We ran LC-ωPBE on bowieite (rhodium sesquisulfide) (on the r2SCAN structure) and found that its theoretical band gap E<sub>g</sub> is 5.43 eV. As measured, it has a band gap of 0.8 eV (300 K, thermal activation).

When chalcopyrite ZnSnP2 (I-42d) is calculated with rev-vdW-DF2, the formation enthalpy is -0.20 eV/atom. Measurements on it find a formation enthalpy of -86.6 kJ/mol.

We ran HSE06 hybrid DFT on Ba2B6O9(OH)4 (P21) and found that its theoretical band gap E<sub>g</sub> is 7.14 eV.

When monoclinic lithium metazirconate (C2/c) is calculated with vdW-DF3-opt2, the cell volume per atom is 10.1 Å³/atom.

When hexagonal perovskite Ba<sub>5</sub>Ta<sub>4</sub>O<sub>15</sub> is calculated with r2SCAN, corrected for spin-orbit coupling, the theoretical minimum direct energy gap is 3.52 eV.

When millerite (NiS) (R3m) is calculated with HSE06 hybrid DFT, the cell volume per atom is 14.8 Å³/atom. When NiS (R3m) is measured, the volume is 14.02 Å³/atom (diffraction).

When zircon-type lutetium orthovanadate (I4<sub>1</sub>/amd) (on the r2SCAN structure) is calculated with CAM-B3LYP, the theoretical minimum direct energy gap is 7.61 eV. Experimentally, it has a band gap of 3.87 eV (luminescence excitation spectra).

We ran optB88-vdW on barium zinc fluoride (Cmc2<sub>1</sub>) and found that its cell volume per atom is 15.0 Å³/atom. Experiment gives BaZnF4 (Cmc21) a volume of 14.79 Å³/atom (50 K, diffraction).

When Eu1 Ge1 K2 Se5 (P2<sub>1</sub>/c) is calculated with optB86b-vdW, the formation enthalpy is -1.07 eV/atom.

We ran MACE-MPA-0 (a learned potential that was trained on PBE), at its own relaxed structure and not DFT's on B2 NiGa (Pm-3m) and found that its cell volume per atom is 12.4 Å³/atom. In the lab, it shows a volume of 12.02 Å³/atom (diffraction).

When YNiC2 (Amm2) is calculated with GGA-PBEsol, the formation enthalpy is -0.41 eV/atom.

We ran RPBE on cubic disodium tungstate (remark: of the electrons alone, at long wavelengths) and found that its optical refractive index is 1.64 and its birefringence Δn is 0.000. When it is measured, the refractive index is 1.679 (powder, at 589 nm, grain immersion).